When tetragonal lanthanum orthovanadate (+3% strain applied along the [001] axis) is calculated with DFT (PBEsol), the lattice constant a is 7.356 Å, the unit-cell parameter c is 6.688 Å, the theoretical density is 4.659 g/cc, the mean nearest-neighbour distance is 1.838 Å, the shortest V nearest-neighbour distance is 1.719 Å and the longest V–neighbour distance in the first coordination sphere is 1.719 Å. Experimentally, unstrained LaVO4 (I41/amd) has a = 7.457, c = 6.548 Å (powder). We ran r2SCAN meta-GGA on tetragonal TiBaN2 (I-42d) (at 20 GPa) and found that its lattice constant a is 5.659 Å, its unit-cell parameter c is 7.290 Å, its theoretical density is 6.066 g/cc, its mean nearest-neighbour distance is 2.059 Å, its shortest Ti nearest-neighbour distance is 1.870 Å and its longest Ti–neighbour distance in the first coordination sphere is 1.870 Å. We ran r2SCAN meta-GGA on orthorhombic ZrHgCu2Se2Te2 (Fmm2) (ε_biax = +2% in the (100) plane) and found that its lattice constant a is 8.276 Å, its b lattice parameter is 8.770 Å, its unit-cell parameter c is 12.25 Å, its theoretical density is 6.214 g/cc, its mean nearest-neighbour distance is 2.544 Å and its shortest Se nearest-neighbour distance is 2.440 Å. When trigonal SnTi2O6 (P-31m) is calculated with HSE06 hybrid DFT, the lattice constant a is 4.996 Å, the unit-cell parameter c is 4.440 Å, the theoretical density is 5.370 g/cc, the mean nearest-neighbour distance is 1.958 Å and the mean interatomic distance between titanium and its 6 nearest neighbouring atoms is 1.943 Å. We ran r2SCAN meta-GGA on tetragonal BiTi2 (I4/mmm) and found that its lattice constant a is 4.148 Å, its unit-cell parameter c is 14.27 Å, its theoretical density is 8.246 g/cc, its mean nearest-neighbour distance is 2.924 Å, its shortest Bi nearest-neighbour distance is 2.919 Å and its longest Bi–neighbour distance in the first coordination sphere is 2.955 Å. When tetragonal AgNi2Cr (P4/mmm) (at 2.5 GPa) is calculated with r2SCAN meta-GGA, the lattice constant a is 2.579 Å, the unit-cell parameter c is 7.294 Å, the theoretical density is 9.493 g/cc, the mean nearest-neighbour distance is 2.475 Å, the shortest Ag nearest-neighbour distance is 2.579 Å and the longest Ag–neighbour distance in the first coordination sphere is 2.725 Å. When orthorhombic Nb4AsP3 (Pmm2) is calculated with r2SCAN meta-GGA, the lattice constant a is 3.360 Å, the b lattice parameter is 3.377 Å, the unit-cell parameter c is 11.54 Å, the theoretical density is 6.842 g/cc, the mean nearest-neighbour distance is 2.549 Å and the shortest P nearest-neighbour distance is 2.533 Å. When orthorhombic Ni2Sc2Si (Immm) (ε_biax = -0.75% in the (001) plane) is calculated with r2SCAN meta-GGA, the lattice constant a is 3.880 Å, the b lattice parameter is 4.933 Å, the unit-cell parameter c is 7.917 Å, the theoretical density is 5.159 g/cc, the mean nearest-neighbour distance is 2.478 Å and the shortest Ni nearest-neighbour distance is 2.321 Å. When tetragonal Sn2HgMgP4 (I-4) is calculated with r2SCAN meta-GGA, the lattice constant a is 5.909 Å, the unit-cell parameter c is 11.55 Å, the theoretical density is 4.827 g/cc, the mean nearest-neighbour distance is 2.531 Å and the mean interatomic distance between tin and its 4 nearest neighbouring atoms is 2.523 Å. When monoclinic La2Ca3 (C2/m) is calculated with DFT (PBEsol), the lattice constant a is 6.494 Å, the b lattice parameter is 3.748 Å, the unit-cell parameter c is 15.74 Å, the theoretical density is 3.486 g/cc, the mean nearest-neighbour distance is 3.680 Å and the mean interatomic distance between calcium and its 12 nearest neighbouring atoms is 3.801 Å. When monoclinic AgCu5 (P2/m) is calculated with r2SCAN meta-GGA, the lattice constant a is 3.701 Å, the b lattice parameter is 3.701 Å, the unit-cell parameter c is 5.747 Å, the theoretical density is 9.467 g/cc, the mean nearest-neighbour distance is 2.540 Å and the mean interatomic distance between silver and its 12 nearest neighbouring atoms is 2.631 Å. When Cs2RbRhF6 (R-3) is calculated with DFT (PBEsol), the lattice constant a is 6.525 Å, the unit-cell parameter c is 15.82 Å, the theoretical density is 4.854 g/cc, the mean nearest-neighbour distance is 2.277 Å, the shortest Rb nearest-neighbour distance is 2.626 Å and the longest Rb–neighbour distance in the first coordination sphere is 2.626 Å. We ran r2SCAN meta-GGA on Cr4Al (C2/m) and found that its lattice constant a is 9.072 Å, its b lattice parameter is 2.871 Å, its unit-cell parameter c is 6.415 Å, its theoretical density is 6.604 g/cc, its mean nearest-neighbour distance is 2.449 Å and its mean interatomic distance between aluminum and its 14 nearest neighbouring atoms is 2.668 Å. When baddeleyite-type NbNO (P21/c) is calculated with r2SCAN meta-GGA, the lattice constant a is 4.982 Å, the b lattice parameter is 5.040 Å, the unit-cell parameter c is 5.196 Å, the theoretical density is 6.348 g/cc, the mean nearest-neighbour distance is 2.008 Å and the lattice parameter β (conventional cell) is 99.71 deg. Measurements on it find a = 4.97, b = 5.033, c = 5.193 Å (298 K, X-ray diffraction, on the paper's own axes). When orthorhombic Sn2CuAu2Co (Immm) (-0.75% strain applied along the [100] axis) is calculated with DFT (PBEsol) (remark: not the ground state), the lattice constant a is 3.847 Å, the b lattice parameter is 4.191 Å, the unit-cell parameter c is 12.79 Å, the theoretical density is 12.14 g/cc, the mean nearest-neighbour distance is 2.649 Å and the shortest Sn nearest-neighbour distance is 2.706 Å. When trigonal MoW4Ta (P-3m1) is calculated with r2SCAN meta-GGA, the lattice constant a is 4.512 Å, the unit-cell parameter c is 5.492 Å, the theoretical density is 17.36 g/cc and the mean nearest-neighbour distance is 2.740 Å.